{"formula": "L12 ScIn3", "xc": "CHGNet 0.3.0 (machine-learned potential)", "average volume per atom [A^3/atom]": 23.9, "measured": "volume = 22.18 Å³/atom (diffraction)"}
{"formula": "PbZnSSe", "sg": "P3m1, #156", "xc": "PET-MAD-S 1.6 (machine-learned potential)", "frequency of the lowest Γ-point optical mode (negative values denote imaginary frequencies) [1/cm]": -28.37}
{"formula": "ordered W0.5Mo0.5SSe", "sg": "P3m1, #156", "case": "-2% (0001) biaxial strain", "xc": "r2SCAN+rVV10", "average volume per atom [A^3/atom]": 18.7}
{"formula": "ordered Hf0.5Ti0.5O2", "sg": "Pc, #7", "case": "-0.5% (001) biaxial strain", "xc": "PET-OMat-S (machine-learned potential)", "average volume per atom [A^3/atom]": 11.0}
{"formula": "zinc-blende Si0.5Ge0.5", "xc": "MACE-MPA-0 (machine-learned potential)", "bulk modulus B_0 [GPa]": 75}
{"formula": "1T-hafnium diselenide", "case": "+1.5% (0001) biaxial strain", "xc": "HSE06", "computed E_g^dir [eV]": 2.020, "measured": "unstrained HfSe2 (1T, P-3m1): smallest direct gap = 2.02 eV (reflectivity)"}
{"formula": "Na2TaNbO6", "sg": "R-3", "xc": "PBE", "remark": "doubtful", "hole effective mass m_h* harmonically averaged over directions [m_e]": 3.493}
{"formula": "Ti-Ni-Co-Al compound TiNiCoAl", "sg": "P4mm, #99", "case": "at the lattice parameters of TiRhCoAl", "xc": "rSCAN", "DOS within ~0.2 eV of E_F [states/eV per atom]": 0.440, "mean Fermi speed [10⁵ m/s]": 4.229, "spin polarisation near the Fermi level [%]": 34.54, "largest single-site spin moment (m_max) [μB]": 1.309}